Simulation summary

- wurtzite gallium arsenide, ε_[11$\bar{2}$0] = -1.5%, uniaxial: LDA unit cell dimension a 3.968 Å, cell parameter along the c axis 6.557 Å, volumetric mass density 5.426 g/cm^3, avg. NN distance r$_{NN}$ 2.424 Å, shortest As–neighbor distance in the first coordination shell 2.424 Å, longest As–neighbour distance in the first coordination sphere 2.445 Å [measured: unstrained GaAs (P63mc): a = 3.989, c = 6.564 Å (powder); unstrained GaAs (zincblende, F-43m): density = 5.31 g/cm³ (300 K)]
- copper aluminum oxide (space group I$\bar{4}$2d): rigid-ion Morse (force field) B$_0$ 200 GPa [measured: CuAlO2 (R-3m): bulk modulus = 200 GPa (high-pressure X-ray diffraction)]
- O6 Ru1 Sr2 Ti1 (space group P4/mmm), (001) biaxial strain, ε = -0.75%: PBE average volume per atom 12.1 Å³ per atom
- Co4Al3Si (space group R3), +1.6% biaxial strain in the (0001) plane, other dimensions held: PBE avg. NN distance r$_{NN}$ 2.359 Å, shortest Al–neighbor distance in the first coordination shell 2.412 Å, longest Al–neighbour distance in the first coordination sphere 2.890 Å
- As1 Ga1 In3 N3 (space group P3m1), (11$\bar{2}$0) biaxial strain, ε = +2%: SevenNet-0 (machine-learned potential) (remark: doubtful: it relaxed to a cell whose proportions differ from the given one's by over 8%; without LO-TO splitting) highest optical phonon frequency at Γ 479 1/cm
- ZrCoBi (space group F-43m), -1.5% uniaxial strain along [001]: PBEsol lowest optical phonon frequency at Γ (imaginary shown as negative) 176.7 1/cm, average high-frequency dielectric constant 19.99, static refractive index n(0) averaged over directions 4.471
- AgCu2Ga (space group F-43m): PW91 mean density of states in a window of roughly ±0.2 eV centred on E$_F$ 0.268 states/eV per atom, average v$_F$ 12.08 10⁵ m/s
- Al1 In1 N4 Sc2 (space group Cmmm): PET-OMat-S (machine-learned potential) Hill-averaged shear modulus G$_H$ 131.7 GPa, aggregate Young's modulus Y (VRH) 321.9 GPa
- silicon tetrafluoride, two-dimensional structure: r²SCAN+SOC (remark: doubtful) hole effective mass (harmonic mean over directions) 5.068 m₀
- rock-salt TlBr (space group Fm-3m): PBE+SOC m$_e$* 0.33 m₀ [measured: TlBr (Pm-3m): electron mass = 0.52 m_e (polaron mass, low temperature, cyclotron resonance)]
- NaLiAg2In4S8 (space group C2), +4.5% biaxial strain in the (001) plane, other dimensions held: PBEsol avg. NN distance r$_{NN}$ 2.539 Å, shortest In–neighbor distance in the first coordination shell 2.494 Å, longest In–neighbour distance in the first coordination sphere 2.545 Å
- Cr3 Mo1 O12 (space group I4mm): PBEsol formation energy per atom -1.62 eV atom⁻¹